Calculated properties

crystal  space group  system  theory  remark  theoretical energy gap [eV]  lab value
δ-Y2S3  P21/m  -  RPBE  -  1.66  band gap 2.58 eV (monoclinic)
Li$_{2}$EuGeS$_{4}$  I$\bar{4}$2m, No. 121  -  vdW-DF-cx  -  0.00  band gap 2.54 eV
SrHI3O9  P21/c  on the r2SCAN structure  LC-ωPBE  -  9.80  -
PbB$_{4}$O$_{7}$ (lead tetraborate)  Pmn2$_{1}$, No. 31  -  HSE  -  5.62  -
zinc-blende boron monophosphide  F$\bar{4}$3m, No. 216  r2SCAN-optimized structure  G0W0 from HSE06  -  2.32  band gap 2.0 eV (298 K)
B3 beryllium monosulfide  -  -  HSE  -  4.07  band gap 5.5 eV
Cd$_{12}$Ge$_{17}$B$_{8}$O$_{58}$  P$\bar{4}$, No. 81  -  PBE+D3  -  1.96  Cd12Ge17B8O58 (phase not stated): band gap 4.27 eV (powder)
AuI (aurous iodide)  P4$_{2}$/ncm, No. 138  -  r²SCAN+D3  -  1.71  -
monoclinic thallium gallium selenide  -  -  rVV10  it relaxed far from the starting structure  1.04  band gap 1.93 eV (indirect)
praseodymium lutetium selenide (PrLuSe$_{3}$)  Cmcm, No. 63  at the r2SCAN+rVV10 geometry  mTASK  4f levels left out  1.49  optical gap 1.56 eV (at an unstated temperature, by diffuse reflectance)
rutile (titanium(IV) oxide)  -  -  r²SCANh  -  3.10  band gap 3.0 eV (rutile, direct)
inverse spinel diiron nickel tetraoxide  Imma, No. 74  structure from r2SCAN with a Hubbard U correction  HSE  -  2.60  -
potassium niobium sulfide (K$_{4}$Nb$_{2}$S$_{11}$)  Pca2$_{1}$, No. 29  -  PBE0  -  3.05  -
cubic barium metastannate  -  -  HSE  -  2.59  band gap 3.1 eV (perovskite)
CsYTe$_{3}$O$_{8}$  R$\bar{3}$, No. 148  r2SCAN-optimized structure  r²SCAN0  -  5.66  -
SrMg$_{3}$SiN$_{4}$  I4$_{1}$/a, No. 88  r2SCAN-optimized structure  CAM-B3LYP  -  6.93  band gap 3.9 eV
thallium mercury selenide (Tl$_{2}$Hg$_{3}$Se$_{4}$)  C2/c, No. 15  -  HSE  -  2.04  optical gap 1.57 eV (at an unstated temperature)
barium tin sulfide (Ba$_{8}$Sn$_{4}$S$_{15}$)  Pca2$_{1}$, No. 29  -  B3LYP  -  3.32  band gap 2.31 eV (orthorhombic)
lanthanum zirconium sulfide (La$_{2}$ZrS$_{5}$)  Pnma, No. 62  r2SCAN-optimized structure  DD-RSH-CAM with spin-orbit coupling  -  1.94  -
cubanite (CuFe2S3)  Pnma  -  BLYP  -  0.31  -
CsLaP$_{4}$O$_{12}$  P2$_{1}$, No. 4  -  optB86b-vdW  -  5.26  -
Li3BO3  P21/c  -  PBE+D3  -  5.59  -
antifluorite disodium telluride  -  at the r2SCAN+rVV10 geometry  G0W0 from r²SCAN  -  4.01  -
rock-salt barium monoselenide  -  at the r2SCAN+rVV10 geometry  G0W0 from r²SCAN  -  3.56  band gap 3.7 eV